Calculated properties

crystal	symmetry	system	method	remark	result	measured
ordered PbS$_{0.8}$Se$_{0.2}$	I4/mmm	-	WC	doubtful: the gap is so narrow that the bands may be crossed or inverted	calculated band gap 0.05 eV	-
Na3Fe3NiO8	R-3m	-	DFT (PBE)	doubtful: it includes the strain energy of another functional's geometry	energy of formation -1.38 eV/atom	-
ordered NiGe$_{0.5}$Si$_{0.5}$	Pmc2$_{1}$	-	RPBE	-	density of states within about 0.2 eV of the Fermi level 0.283 states/eV per atom	-
Mg$_{3}$Zn$_{3}$S$_{5}$Se	P3m1	-2.25% uniaxial strain along [11-20], other dimensions held	DFT (PBE)	-	hole mass (harmonic mean over directions) 0.443 m_e; energy relative to the unstrained cell 3.624 meV/atom; uniaxial stress, positive in tension -2.247 GPa	-
Li7TaO6	R3	+1% biaxial strain in the (0001) plane	DFT (PBE)	-	volume 9.5 Å³/atom	-
AlSb	Pa$\bar{3}$	-	r2SCAN+D3(BJ)	-	bulk modulus 57 GPa	AlSb (F-43m): bulk modulus 58.2 GPa
IrPdGe$_{2}$	P2$_{1}$	-	DFT (PBEsol)	-	volume 14.8 Å³/atom	-
Sc$_{5}$In$_{2}$N$_{7}$	C2/m	-	DFT (PBEsol)	-	energy of formation -1.42 eV/atom	-
YLuCl6	P-6	-	DFT (PBEsol)	-	calculated smallest direct gap 3.875 eV	-
Bi$_{2}$Te$_{2}$Se	-	2D slab, +1% biaxial strain in its plane	WC	doubtful	electron affinity 5.45 eV	-
Li5Cl4Br	I4/mmm	at 4 GPa	PET-OMAD-S (machine-learned potential)	-	lowest optical phonon at the zone centre (negative if imaginary) 65.89 cm⁻¹	-
SnGeSi	P3m1	-2% uniaxial strain along [11-20]	DFT (r2SCAN)	-	lattice constant a 4.170 Å; lattice constant c 10.27 Å; density 4.773 g/cm³; mean distance to the nearest neighbour 2.505 Å; shortest distance from Ge to its first shell of neighbours 2.408 Å; longest distance from Ge to its first shell of neighbours 2.634 Å	-
Ag$_{3}$In	P$\bar{3}$m1	-1.2% biaxial strain in the (0001) plane	LAK	-	density of states within about 0.2 eV of the Fermi level 0.277 states/eV per atom; energy relative to the unstrained cell 1.937 meV/atom; mean in-plane stress, positive in tension -1.103 GPa	-
Ag$_{6}$InSn	P4/mmm	-1.5% biaxial strain in the (001) plane	MACE-MPA-0 (machine-learned potential)	-	energy relative to the unstrained cell 1.558 meV/atom; mean in-plane stress, positive in tension -0.911 GPa	-
Ni$_{2}$CuAl$_{3}$	Pm	-0.75% biaxial strain in the (100) plane	MACE-MPA-0 (machine-learned potential)	-	volume 12.8 Å³/atom	-
Ti$_{5}$SiN$_{8}$	F$\bar{4}$3m	+1% biaxial strain in the (001) plane	mBJ	-	mean electron mass 0.42 m_e	-
L12 AuCu$_{3}$	-	-	DFT (PBEsol)	-	lattice constant a 3.713 Å; density 12.57 g/cm³; mean distance to the nearest neighbour 2.626 Å	a = 3.76 Å (Cu3Au type (L1_2))
PdAgCoIn	P3m1	-	optB86b-vdW	-	volume 16.1 Å³/atom	-
TiNiSi$_{2}$	P4/mmm	-2% biaxial strain in the (001) plane	DFT (PBE)	-	volume 12.6 Å³/atom	-
rock-salt MgSe	-	-	DFT (PBEsol)	without LO-TO splitting	top optical phonon 191 cm-1	-
TiSi$_{2}$O$_{6}$	C2	-	rigid-ion Morse (force field)	-	volume 14.4 Å³/atom	-
RuMo$_{4}$	I4/mmm	-	DFT (PBE)	-	density of states within about 0.2 eV of the Fermi level 0.850 states/eV per atom	-
W$_{3}$HfSe$_{6}$Te$_{2}$	P3m1	-	PBE+D3(BJ)	-	volume 21.9 Å³/atom	-
hexagonal BaTiO3	P63/mmc	+2% uniaxial strain along [1-100]	HSE06+D3(BJ)-ATM	-	calculated smallest direct gap 3.212 eV	unstrained BaTiO3 (tetragonal, P4mm): smallest direct gap 3.05 eV (single crystal, 298 K, from k^2 extrapolation, optical absorption edge)